Compound, Space group, Case, observed, Method, Remark, Result
lanthanum chromite (LaCrO3), "R-3c, rhombohedral", -, "LaCrO3 (Pnma): formation enthalpy = -1536 kJ/mol (298.15 K, from solid-state cell emf measured at 875-1175 K)", PBEsol, -, formation energy -2.90 eV/atom
AlB2-type manganese diboride, "P6/mmm, hexagonal", -, -, MACE-MPA-0 (machine-learned potential), not the ground state; doubtful: it relaxed to a cell whose proportions differ from the given one's by over 8%, shear modulus (Hill average) 169.8 GPa; Young's modulus (Hill average) 414.4 GPa; elastic constant C11 567.4 GPa; elastic constant C12 188.8 GPa; elastic constant C13 147.9 GPa; elastic constant C33 275.8 GPa
potassium pentaselenide (K2Se5), "C2/m, monoclinic", under an applied pressure of 4 GPa, -, PBE0, -, theoretical band gap 1.94 eV
KZr2PbO6, C2/c, -, -, LDA, doubtful: it includes the strain energy of another functional's geometry, formation energy -2.77 eV/atom